According to PBEsol, Si₄C₂SnGe in #82 has a crystal density of 4.316 g/cm³, an average nearest-neighbor distance ⟨dNN⟩ of 2.069 Å, a cell length a of 5.102 Å, a c of 9.686 Å, a mean bond length at the Ge site for 4-fold coordination of 2.409 Å and a mean bond length at the Sn site for 4-fold coordination of 2.509 Å.

At the PBE level, the (001) facet of TiGeSi in #15 (8.7 Å film) shows a γ_surf of 1.66 J m⁻².

According to r²SCAN, alpha-MoB2 in P6/mmm has a volume per atom of 8.8 Å³ per atom. Measurements on it find a volume of 8.27 Å³/atom (diffraction).

At the r²SCAN level, ilmenite CdSnO3 in R-3 shows a volume per atom of 13.0 Å³ per atom.

According to PBEsol, a vanadium dopant on a Ti site in AlB2-type titanium diboride in #191 (1 in 8) has a substitution energy E_sub of 1.01 eV.

According to r2SCAN+D3(BJ), B_Si in Mg₂SnSiO₆ in #146 (1 in 4) has a total magnetic moment per cell of 1 μ_B and a largest atomic spin magnetic moment of 0.234 μ_B.

At the PBEsol level, MgZnO₂ in #123 shows a volume per atom of 9.5 Å³ per atom.

According to PBE+D3(BJ), a sheet of ScSbSe2Te in R3m (2 layers) (remark: doubtful) has a vacuum work function of 5.55 eV.

According to PBEsol, chalcopyrite cadmium tin arsenide has a volume per atom of 27.9 Å³ per atom.

At the AM05 level, a (10-10) film of PdCrSb2 (about 7 Å thick) shows a vacuum work function of 4.53 eV.

According to PBEsol, a 2D form of PbGeSi₆C₆Sn₂ in #6 (2 layers) has a density of states N(E) averaged over approximately EF ± 0.2 eV of 0.178 states/eV per atom.

According to MACE-MPA-0 (machine-learned potential), the (112̄0) facet of Zr₂PtNiSn₂ in #160 (6.7 Å film) has a γ_surf of 1.54 J m⁻².

At the rev-vdW-DF2 level, a 2D form of PbBrI in #160 (3 layers) (remark: doubtful) shows a VBM depth below vacuum of 6.34 eV.

At the PBE+D3(BJ) level, a neutral W vacancy in WZrS4 in P-6m2 (24-atom cell) (remark: doubtful) shows a density of states N(E) averaged over approximately EF ± 0.4 eV of 0.497 states/eV per atom.

At the PET-OMAD-S (machine-learned potential) level, InGaN₂ in #115 shows a volume per atom of 13.3 Å³ per atom.

According to PBE, a (111) film of Ag3In (about 10 Å thick) (remark: doubtful) has a density of states N(E) averaged over approximately EF ± 0.2 eV of 0.398 states/eV per atom.

According to PBEsol, the (101̄0) facet of AuCuSn₂ in #164 (3.7 Å film) has a density of states N(E) averaged over approximately EF ± 0.2 eV of 0.535 states/eV per atom.

At the PET-OMAD-S (machine-learned potential) level, a neutral Ge vacancy (site 5 of 6) in SiGe in Cm (36-atom cell, Ge-rich) shows a formation enthalpy of 2.86 eV.

According to PBEsol, Si_P in a sheet of Ge₂PBr (under +2% of biaxial strain in its plane, 1 in 8) has a cell length a of 3.805 Å, a cell parameter along the b axis of 4.505 Å, a geometric thickness (center to center of the outermost atoms) of 8.454 Å, an average bond length at the dopant site (4 nearest neighbors) of 2.455 Å and a per-atom area change ΔA/A0 of 0.000 %.

According to PBE, Ru_Fe (site 3 of 3) in Fe₃Co₅ in #25 (16.7% Ru) has a cell length a of 2.868 Å, a cell parameter along the b axis of 4.015 Å, a c of 8.026 Å, an average bond length at the dopant site (8 nearest neighbors) of 2.499 Å and a relative variation of the volume per atom of 1.921 %.

At the PBE level, the (100) facet of Al₃NAs₂ in #119 (5.6 Å film) shows an average nearest-neighbor distance ⟨dNN⟩ of 2.168 Å, a vertical distance between the film's topmost and bottommost nuclei of 4.574 Å and a minimum distance between any two atoms of 1.891 Å.

According to r²SCAN, Cl_N (site 2 of 2) in Zr₂NbCN₂ in #44 (1 in 10) has a substitution energy E_sub of 3.82 eV.

According to PBE, neutral V_Sb in A7 antimony (32-atom cell) has an average outward displacement of the defect's nearest neighbors of -0.117 Å and a displacement d_max of the most displaced host atom of 0.151 Å.

At the PBEsol level, O substituting for As (next to 2 Al, 2 Ga and 2 Sc) in ScGaAl2As4 in I4/mmm (1 in 16) shows a density of states N(E) averaged over approximately EF ± 0.4 eV of 0.317 states/eV per atom.